- Li [Im-3m, #229]: PET-MAD-S 1.6 (machine-learned potential) polycrystalline shear modulus in the Voigt-Reuss-Hill approximation 4.48 GPa, E$_{Hill}$ 11.94 GPa, C11 13.34 GPa, C12 11.06 GPa, C44 10.12 GPa, ν$_{VRH}$ 0.332 [expt.: shear modulus 4.22 GPa, Young's modulus 11 GPa (bcc, 298 K), C11 13.5 GPa (bcc, 298 K), C12 11.4 GPa (single crystal, 298 K, adiabatic), C44 9.6 GPa (single crystal), Poisson's ratio 0.346 (Voigt-Reuss-Hill average of measured elastic constants)]
- NiAs-type PdTe, -3.6% strain along [0001], no Poisson relaxation: PET-OMat-S (machine-learned potential) energy relative to the unstrained structure 12.70 meV/atom, stress along the uniaxial loading direction (positive for tension) -5.444 GPa
- Ru3Al [Immm]: PET-OMat-S (machine-learned potential) polycrystalline shear modulus in the Voigt-Reuss-Hill approximation 114.9 GPa, E$_{Hill}$ 297.7 GPa, ν$_{VRH}$ 0.296, polycrystalline P-wave velocity 6.301 km/s, polycrystalline transverse sound velocity 3.394 km/s, Θ$_{D}$ (elastic) 471.0 K
- rock-salt TiC, +0.8% isotropic strain within the (001) plane: DFT (r2SCAN) e-ph resistivity at 300 K (I ∥ ab) 12.72 μΩ cm, phonon resistivity ρ$_{ph}$ parallel to c at T = 300 K 12.01 μΩ cm, dimensionless electron–phonon coupling λ$_{el}$-ph 0.212, electron mean free path λ (300 K) 21.78 nm [expt.: unstrained TiC (cubic, Fm-3m): resistivity 52.5 μΩ cm; unstrained TiC (face-centred cubic, Fm-3m): resistivity 68 μΩ cm (298 K)]
- B8 Mg1 Sc3 [P6/mmm, #191]: PET-OMAD-S (machine-learned potential) C44 142.6 GPa, Γ-point frequency of the computational cell's topmost phonon branch 764.8 cm-1, energy of mixing ΔE$_{mix}$ (reference states: MgB$_{2}$ and ScB$_{2}$, both in space group P6/mmm) 9.478 meV/atom, ν$_{VRH}$ 0.124, polycrystalline P-wave velocity 10.61 km/s, polycrystalline transverse sound velocity 6.947 km/s
- P1 W1 [P6$_{3}$/mmc, #194]: DFT (PBEsol) in-plane ρλ product 13.08 10⁻¹⁶ Ω m², ρλ along the c-axis 7.027 10⁻¹⁶ Ω m²
- Al1 As1 B1 N1 [R3m, #160]: PET-OMat-S (machine-learned potential) lowest optical-branch frequency at the BZ center (negative for an imaginary mode) 154.3 cm-1
- N1 Ta1 [P-62m, #189], P = 6 GPa: DFT (r2SCAN) intrinsic resistivity at 300 K 10.6 μΩ cm [expt.: N1 Ta1 (ε, P-62m) at ambient pressure: resistivity 128 μΩ cm]
- rhombohedral NaN$_{3}$, R3m before relaxation: PET-OMat-S (machine-learned potential) formation enthalpy -0.20 eV atom⁻¹ [expt.: formation enthalpy 22 kJ/mol (298 K)]
- FeSi-type RuSi [P213]: hybrid DFT (HSE06) calculated minimum direct band gap 0.951 eV [expt.: band gap 0.26 eV (electrical transport)]
- niccolite (NiAs), +2% isotropic strain within the (0001) plane: revPBE D(E) averaged from about 0.2 eV below to about 0.2 eV above E$_{F}$ 0.702 states/eV per atom, Fermi velocity averaged over the Fermi surface 4.829 10⁵ m/s, energy relative to the unstrained structure 6.755 meV/atom, average in-plane normal stress (+ tensile, − compressive) 3.581 GPa
- 2H-SiC [P63mc], +2.4% uniaxial strain along [0001]: GFN1-xTB (tight binding) atomic volume 11.5 Å^3/atom [expt.: unstrained SiC (P63mc): volume 10.34 Å³/atom (diffraction)]
- B4 MgSe, P = 3 GPa: DFT (PBEsol) lattice parameter a 4.149 Å, lattice parameter c 6.635 Å, ρ 3.468 g cm⁻³, average distance from each atom to its closest neighbor 2.521 Å, shortest bond length from Se to its first coordination sphere 2.521 Å, distance from Se to its farthest first-shell neighbor 2.530 Å [expt.: MgSe (hexagonal, P63mc) at ambient pressure: a = 4.145, c = 6.723 Å; MgSe (rock salt, Fm-3m) at ambient pressure: density 4.2 g/cm³]
- C2 Nb1 Ta1 [P4/mmm, #123]: PET-OMAD-S (machine-learned potential) incompressibility 290 GPa
- C1 N2 Nb1 Ta2 [P3m1, #156]: optB86b-vdW formation enthalpy -1.03 eV atom⁻¹
- rock-salt CaTe [Fm-3m], +1% biaxial strain in the (001) plane: DFT (PBEsol) ρ 4.396 g cm⁻³, average distance from each atom to its closest neighbor 3.137 Å, shortest bond length from Te to its first coordination sphere 3.137 Å, distance from Te to its farthest first-shell neighbor 3.177 Å, relative change in the (001) interplanar spacing -0.280 % [expt.: unstrained CaTe (B1, Fm-3m): density 4.33 g/cm³]